First-principles data

Boltzmann equation in r²SCAN run on B3 O12 Pa1 Ta2 (P-1, triclinic) finished: max/min LTC anisotropy at 300 K (DFT-r2SCAN + BTE) = 1.22, minimum over directions of the lattice thermal conductivity κ_l at 300 K from r2SCAN Boltzmann transport = 12.18 W/m·K, mean phonon Γ/ω at 300 K (r2SCAN BTE) = 0.92 %, mean phonon thermal conductivity at 300 K calculated with the r2SCAN functional = 13.6 W/m·K
Boltzmann equation in r²SCAN run on ZrWRe2N6 (R3) (remark: without scattering by electrons; metallic, and in good metals electrons carry most of the heat; the lattice part leaves out scattering by electrons, so may be too high) finished: max/min LTC anisotropy at 300 K (DFT-r2SCAN + BTE) = 1.25, minimum over directions of the lattice thermal conductivity κ_l at 300 K from r2SCAN Boltzmann transport = 2.19 W/m·K, mean phonon thermal conductivity at 300 K calculated with the r2SCAN functional = 2.4 W/m·K
Boltzmann equation in r²SCAN+rVV10 run on As4 Li1 Mg1 Y3 (P2/m, monoclinic) (remark: without scattering by electrons) finished: max/min LTC anisotropy at 300 K (DFT-r2SCAN + BTE) = 1.54, minimum over directions of the lattice thermal conductivity κ_l at 300 K from r2SCAN Boltzmann transport = 7.56 W/m·K, average lattice thermal conductivity at 300 K (r2SCAN+rVV10) = 9.8 W/m·K
Boltzmann equation in r²SCAN run on YAlTeO6 (P-31c) finished: max/min LTC anisotropy at 300 K (DFT-r2SCAN + BTE) = 1.27, minimum over directions of the lattice thermal conductivity κ_l at 300 K from r2SCAN Boltzmann transport = 9.92 W/m·K, r2SCAN average phonon linewidth-to-frequency ratio at 300 K = 0.9 %, average lattice thermal conductivity at 300 K from the Boltzmann transport equation with r2SCAN = 11.73 W/m·K
Boltzmann equation in r²SCAN+rVV10 run on Ba9 Cd4 Sb8 Te1 (Pmc21, orthorhombic) finished: max/min LTC anisotropy at 300 K (DFT-r2SCAN + BTE) = 2.06, minimum over directions of the lattice thermal conductivity κ_l at 300 K from r2SCAN Boltzmann transport = 0.34 W/m·K, mean phonon Γ/ω (r2SCAN+vdW, 300 K) = 3.2 %, average lattice thermal conductivity at 300 K from the Boltzmann transport equation with r2SCAN = 0.46 W/m·K
Boltzmann equation in r²SCAN+rVV10 run on Al1 In2 Sb3 (I-4m2, tetragonal) finished: max/min LTC anisotropy at 300 K (DFT-r2SCAN + BTE) = 1.70, minimum over directions of the lattice thermal conductivity κ_l at 300 K from r2SCAN Boltzmann transport = 8.02 W/m·K, mean phonon Γ/ω (r2SCAN+vdW, 300 K) = 0.8 %, average lattice thermal conductivity at 300 K from the Boltzmann transport equation with r2SCAN = 11.76 W/m·K
Boltzmann equation in r²SCAN+rVV10 run on YIn11N12 (Pmc21) finished: max/min LTC anisotropy at 300 K (DFT-r2SCAN + BTE) = 1.66, minimum over directions of the lattice thermal conductivity κ_l at 300 K from r2SCAN Boltzmann transport = 37.19 W/m·K, mean phonon Γ/ω at 300 K (r2SCAN BTE) = 0.28 %, average lattice thermal conductivity at 300 K from the Boltzmann transport equation with r2SCAN = 50.44 W/m·K, direction-averaged lattice thermal conductivity κ_L for 20 nm grains at 300 K from dispersion-corrected r2SCAN = 8.82 W/m·K
Boltzmann equation in r²SCAN run on Se1 V1 (P63/mmc, hexagonal) (remark: without scattering by spins) finished: max/min LTC anisotropy at 300 K (DFT-r2SCAN + BTE) = 1.56, minimum over directions of the lattice thermal conductivity κ_l at 300 K from r2SCAN Boltzmann transport = 15.30 W/m·K, mean phonon thermal conductivity at 300 K calculated with the r2SCAN functional = 18.2 W/m·K
Boltzmann equation in r²SCAN run on monoclinic WO2 (P21/c) (remark: without scattering by electrons) finished: max/min LTC anisotropy at 300 K (DFT-r2SCAN + BTE) = 1.17, minimum over directions of the lattice thermal conductivity κ_l at 300 K from r2SCAN Boltzmann transport = 47.06 W/m·K, mean phonon thermal conductivity at 300 K calculated with the r2SCAN functional = 50.6 W/m·K
Boltzmann equation in r²SCAN run on Al2 Au3 Cu1 Ga2 Te8 (P2, monoclinic) finished: max/min LTC anisotropy at 300 K (DFT-r2SCAN + BTE) = 1.14, minimum over directions of the lattice thermal conductivity κ_l at 300 K from r2SCAN Boltzmann transport = 0.37 W/m·K, mean phonon Γ/ω at 300 K (r2SCAN BTE) = 7.05 %, average lattice thermal conductivity at 300 K from the Boltzmann transport equation with r2SCAN = 0.40 W/m·K
Boltzmann equation in r²SCAN run on α-Al2O3 (R-3c) finished: max/min LTC anisotropy at 300 K (DFT-r2SCAN + BTE) = 1.10, minimum over directions of the lattice thermal conductivity κ_l at 300 K from r2SCAN Boltzmann transport = 34.67 W/m·K, r2SCAN average phonon linewidth-to-frequency ratio at 300 K = 0.7 %, average lattice thermal conductivity at 300 K from the Boltzmann transport equation with r2SCAN = 35.85 W/m·K [experiment: thermal conductivity 30 W/(m K) (300 K)]
Boltzmann equation in r²SCAN run on S6 Se2 V5 (C2/m, monoclinic) (remark: without scattering by spins) finished: max/min LTC anisotropy at 300 K (DFT-r2SCAN + BTE) = 1.83, minimum over directions of the lattice thermal conductivity κ_l at 300 K from r2SCAN Boltzmann transport = 5.63 W/m·K, mean phonon thermal conductivity at 300 K calculated with the r2SCAN functional = 8.41 W/m·K
Boltzmann equation in r²SCAN run on Al2 Au1 Cs1 Te4 (C2/c, monoclinic), temperature: 300 finished: max/min LTC anisotropy at 300 K (DFT-r2SCAN + BTE) = 1.35, r2SCAN average phonon linewidth-to-frequency ratio at 300 K = 6.6 %, proportion of the phonon thermal conductivity due to interband tunnelling at 300 K in r2SCAN = 70 %
Boltzmann equation in r²SCAN run on Ca1 Pd6 Sb6 Sr2 Ti3 (P3m1, trigonal) (remark: without scattering by electrons) finished: max/min LTC anisotropy at 300 K (DFT-r2SCAN + BTE) = 2.56, minimum over directions of the lattice thermal conductivity κ_l at 300 K from r2SCAN Boltzmann transport = 1.56 W/m·K, mean phonon thermal conductivity at 300 K calculated with the r2SCAN functional = 3.17 W/m·K
Boltzmann equation in r²SCAN+rVV10 run on Mg3VS4 (P63/mmc) (remark: without scattering by spins) finished: max/min LTC anisotropy at 300 K (DFT-r2SCAN + BTE) = 1.46, minimum over directions of the lattice thermal conductivity κ_l at 300 K from r2SCAN Boltzmann transport = 6.82 W/m·K, average lattice thermal conductivity at 300 K (r2SCAN+rVV10) = 7.9 W/m·K
Boltzmann equation in r²SCAN run on Ga1 Gd3 O6 (Cmc21, orthorhombic) (remark: without scattering by spins) finished: max/min LTC anisotropy at 300 K (DFT-r2SCAN + BTE) = 1.52, minimum over directions of the lattice thermal conductivity κ_l at 300 K from r2SCAN Boltzmann transport = 4.05 W/m·K, average lattice thermal conductivity at 300 K from the Boltzmann transport equation with r2SCAN = 5.01 W/m·K [experiment: thermal conductivity 3.2 W/(m K) (polycrystal, 98% dense, 295 K, laser flash)]
Boltzmann equation in r²SCAN run on Cr1 O6 V2 Zr1 (Ibca, orthorhombic) (remark: without scattering by spins) finished: max/min LTC anisotropy at 300 K (DFT-r2SCAN + BTE) = 1.14, minimum over directions of the lattice thermal conductivity κ_l at 300 K from r2SCAN Boltzmann transport = 5.25 W/m·K, average lattice thermal conductivity at 300 K from the Boltzmann transport equation with r2SCAN = 5.53 W/m·K
Boltzmann equation in r²SCAN run on Gd1 Lu3 O6 (Pm, monoclinic) (remark: without scattering by spins) finished: max/min LTC anisotropy at 300 K (DFT-r2SCAN + BTE) = 1.41, lattice thermal conductivity along the least conductive direction at 300 K (r2SCAN) = 4.40 W/m·K, average lattice thermal conductivity at 300 K from the Boltzmann transport equation with r2SCAN = 5.01 W/m·K
Boltzmann equation in r²SCAN+rVV10 run on ordered Sn0.5Ge0.5Te (P2/m, monoclinic) (remark: without scattering by electrons) finished: max/min LTC anisotropy at 300 K (DFT-r2SCAN + BTE) = 6.14, minimum over directions of the lattice thermal conductivity κ_l at 300 K from r2SCAN Boltzmann transport = 0.73 W/m·K, average lattice thermal conductivity at 300 K from the Boltzmann transport equation with r2SCAN = 2.80 W/m·K
Boltzmann equation in r²SCAN run on Cs1 Ir4 O24 Rb3 Ta4 (P312, trigonal) (remark: without scattering by spins) finished: max/min LTC anisotropy at 300 K (DFT-r2SCAN + BTE) = 4.59, minimum over directions of the lattice thermal conductivity κ_l at 300 K from r2SCAN Boltzmann transport = 0.48 W/m·K, mean phonon thermal conductivity at 300 K calculated with the r2SCAN functional = 1.64 W/m·K
Boltzmann equation in r²SCAN+rVV10 run on Cd1 Mg1 P4 Sn2 (I-4, tetragonal) finished: max/min LTC anisotropy at 300 K (DFT-r2SCAN + BTE) = 1.00, minimum over directions of the lattice thermal conductivity κ_l at 300 K from r2SCAN Boltzmann transport = 14.57 W/m·K, mean phonon Γ/ω (r2SCAN+vdW, 300 K) = 0.6 %, average lattice thermal conductivity at 300 K from the Boltzmann transport equation with r2SCAN = 14.57 W/m·K
Boltzmann equation in r²SCAN run on Ag1 Li1 Lu2 Mg8 S12 (C2, monoclinic), temperature: 300 finished: max/min LTC anisotropy at 300 K (DFT-r2SCAN + BTE) = 1.10, r2SCAN average phonon linewidth-to-frequency ratio at 300 K = 3.9 %
Boltzmann equation in r²SCAN run on C6 Mn2 N6 Ru1 (P-31m, trigonal) (remark: without scattering by spins) finished: max/min LTC anisotropy at 300 K (DFT-r2SCAN + BTE) = 1.20, minimum over directions of the lattice thermal conductivity κ_l at 300 K from r2SCAN Boltzmann transport = 2.61 W/m·K, mean phonon thermal conductivity at 300 K calculated with the r2SCAN functional = 2.8 W/m·K
Boltzmann equation in r²SCAN run on ZnSb2 (I41/amd) (remark: without scattering by electrons; metallic, and in good metals electrons carry most of the heat; the lattice part leaves out scattering by electrons, so may be too high) finished: max/min LTC anisotropy at 300 K (DFT-r2SCAN + BTE) = 1.61, minimum over directions of the lattice thermal conductivity κ_l at 300 K from r2SCAN Boltzmann transport = 9.62 W/m·K, average lattice thermal conductivity at 300 K from the Boltzmann transport equation with r2SCAN = 13.56 W/m·K